Simulation summary

| Formula | Symmetry | System | Functional | Remark | Calculated bandgap energy [eV] | expt. |
|---|---|---|---|---|---|---|
| LaLuRu2O6 | R3, no. 146 | - | PBEsol+DMFT | - | 0.00 | - |
| Ta2Ag9Ni | P4/mmm | on the lattice of Ta2Pt9Ni | HISS | - | 0.00 | - |
| LiSr2AuO4 | P4/mmm | - | HSE06 hybrid DFT | - | 3.04 | - |
| Hf2Te | Cmcm, no. 63 | - | HSE06 hybrid DFT | - | 0.00 | - |
| elpasolite Cs2KCoF6 | - | - | LDA+U | - | 0.00 | - |
| LiSr2AgP2 | Amm2, no. 38 | - | evGW0@r2SCAN | - | 1.07 | - |
| Au3Cu2 | R-3m, no. 166 | lattice fixed to that of Pt3Cu2 | HSE12 | - | 0.00 | - |
| KLaTe4 | P4/nbm, no. 125 | - | HSE06 hybrid DFT | - | 0.88 | - |
| SnPtS4 | P-4m2, no. 115 | +3% [001] uniaxial strain | GLLB-SC | - | 2.32 | - |
| Ba2ZnB2O6 | R-3m, no. 166 | - | HSE06@PBE | - | 5.55 | - |
| Ca2ZnNSb | P21/m, no. 11 | - | SCAN0 | - | 1.69 | - |
| Ge4Si5C3 | P3m1, no. 156 | -0.8% biaxial strain parallel to (0001) | r2SCAN-L | - | 0.00 | - |
| NbGa12 | Im-3, no. 204 | - | HSE06 hybrid DFT | - | 0.00 | - |
| NdRh6Ge4 | P-6m2 | at 16 GPa | AM05 | 4f levels left out | 0.00 | - |
| CaZnSi | P-6m2, no. 187 | - | PBEsol+SOC | - | 0.00 | - |
| Li2ZnGeO4 | I-42m, no. 121 | - | GGA-PBEsol | - | 3.00 | - |
| Sn2SeTe | Cm, no. 8 | - | HSE06 hybrid DFT | - | 0.69 | - |
| CsRhS2 | R3m, no. 160 | - | r2SCAN+rVV10 | - | 1.36 | - |
| In6AlP5Sb2 | R3m, no. 160 | +2.4% biaxial strain parallel to (0001) | GGA-PBEsol | - | 0.00 | - |
| Sr2VInAl2S8 | P-42m, no. 111 | - | HSE06 hybrid DFT | - | 2.68 | - |
| ZrTaAu8 | Cmmm, no. 65 | - | SCAN | - | 0.00 | - |
| HfMoS2Te2 | P-6m2 | - | PBEsol+DMFT | - | 0.00 | - |
| Co5Ir | P4/mmm, no. 123 | - | HLE17 | - | 0.00 | - |
| KMoOsO6 | P312, no. 149 | lattice fixed to that of KCrOsO6 | DFT-LDA | - | 0.00 | - |
| Ge6Se5Te | C2/m | -1% uniaxial strain along [010] | GGA-PBEsol | - | 0.00 | - |
| Pb3CdS3Se | R3m | - | HSE06 hybrid DFT | - | 1.08 | - |
| NaAu3MnTe4 | P-43m, no. 215 | - | HSE06 hybrid DFT | - | 0.00 | - |
| YScAu2Si2 | P3m1 | on the lattice of YScAu2Ge2 | GGA-PBEsol | - | 0.00 | - |
| HfZr2TiO8 | C222 | +1.5% biaxial strain in the (010) plane | evGW@r2SCAN | - | 5.68 | - |
| TaTe2 | R3m, no. 160 | under 6 GPa pressure | r2SCAN+D3(BJ)-ATM | - | 0.00 | TaTe2 (C2/m) at ambient pressure: band gap = 0 eV (metallic, no gap) |
| Ba3AlO4F | I4/mcm, no. 140 | - | vdW-DF2 | - | 4.13 | - |
| TaWZr2C4 | R-3m | - | DFT-LDA | - | 0.00 | - |